Simulation summary

zinc indium tin nitride (ZnIn2SnN4) (space group Pmn2_1) / r2SCAN+rVV10 / atomic volume: 14 Å³/atom
rubidium actinium sulfide (RbAcS2) (space group R-3m), (10-17) surface plane / r2SCAN+rVV10 / γ_surf: 0.5 J m⁻²
Pt63Bi intermetallic (space group Fm-3m) / DFT (r2SCAN) / D_calc: 21.04 g/cm^3 / decomposition energy (negative if stable): 16 meV per atom / crystal binding energy relative to isolated atoms: 5.62 eV per atom / density of states at the Fermi level: 1.66 per eV per atom
FeRu2OsGeSi3 (space group P2_1) / DFT (r2SCAN) / rigidity modulus: 104 GPa / Young's modulus of elasticity: 268 GPa
BaMoO4 (space group Ia-3d) / r2SCAN+U+rVV10, with faces that a learned potential relaxed and DFT didn't / E_f (5 nm NP, from slabs relaxed by MLIP, not DFT): -2.442 eV per atom
cuprite (cuprous oxide) / r2SCAN+U+rVV10 / incompressibility: 125 GPa; vs measured: bulk modulus 112 GPa (cuprite, simple cubic, quoted earlier experiment)
LiSbSeS (space group Pnma) / r2SCAN+rVV10 / D_calc: 4.23 g/cm^3 / decomposition energy (negative if stable): 6 meV per atom / crystal binding energy relative to isolated atoms: 3.31 eV per atom
Cu2WS4 (space group P-42m), interstitial H / r2SCAN+rVV10, against HSE06's band edges / donor transition level below the conduction band minimum: 0.92 eV / acceptor ionization energy ΔE_A from the valence band edge: 2.05 eV / energy separation between the deepest defect level and the nearest band edge: 0.92 eV
Pd8Au7In3 intermetallic (space group Cmmm) / r2SCAN+rVV10 / D_calc: 14.44 g/cm^3 / decomposition energy (negative if stable): 14 meV per atom / crystal binding energy relative to isolated atoms: 4.21 eV per atom / density of states at the Fermi level: 0.28 per eV per atom
molybdenum silicide (Mo3Si4) (space group I4/mmm), (1 1 2) surface plane / DFT (r2SCAN) / γ_surf: 2.4 J m⁻²
aluminum tungsten oxide (Al2WO6) (space group Pnma) / DFT (r2SCAN) / high-frequency dielectric constant ε_∞ (r2SCAN): 4.29
titanium technetium oxide (Ti7TcO16) (space group P2_1/m) / DFT (r2SCAN) / maximum local magnetic moment: 1.61 Bohr magnetons / magnetic polarization J: 0.00 T / E(lowest non-FM order) − E(FM): -13 meV per magnetic atom
lutetium actinium aluminum oxide (LuAc2AlO6) (space group R-3) / DFT (r2SCAN) / atomic volume: 13 Å³/atom
perovskite YGaO3 (space group Pnma), (010) surface, against: GaAs / DFT (r2SCAN) (remark: about 0.8 eV less on a face of like energy) / ionization energy (IE) calculated with a semilocal XC functional: 7.05 eV / semilocal EA: 2.28 eV
Ni7CuGe2Si2 (space group Pm), (1 0 0) surface plane / DFT (r2SCAN) / ΔE_ads of undissociated H2 at the r²SCAN level: -0.42 eV
sodium rhenium oxide (NaReO3) (space group Pm-3m), (2 1 1) surface plane / DFT-PBEsol / γ_surf: 1.3 J m⁻²
Ti3Cu4Sn4 (space group I-42m) / DFT (r2SCAN) / formation energy: -0.2 eV per atom
barium lanthanum copper silicide (Ba2LaCu2Si2) (space group R-3m) / r2SCAN+rVV10 / incompressibility: 30 GPa
S4O11 (space group P1) / HSEsol / calculated min. direct gap: 4.17 eV / D_calc: 2.02 g/cm^3 / decomposition energy (negative if stable): 26 meV per atom
CsLaTe4 (space group P4/nbm) / r2SCANh / magnetic moment per atom: 0.0 μB per atom
Ge7Se3 (space group Amm2) / r2SCAN+rVV10 / magnetic moment per atom: 0.0 μB per atom
Hf2Zr2NbC4N (space group P6_3/mmc) / DFT (r2SCAN) / D_calc: 9.41 g/cm^3 / decomposition energy (negative if stable): 3 meV per atom / crystal binding energy relative to isolated atoms: 7.76 eV per atom / density of states at the Fermi level: 0.20 per eV per atom
titanium nitride (Ti4N3) (space group Cmmm), (2 0 1) surface plane / DFT (r2SCAN) / work function: 3.0 eV
SrAg2Sn2Cl8 (space group Pnn2) / r2SCAN+rVV10 / magnetic moment per atom: 0.0 μB per atom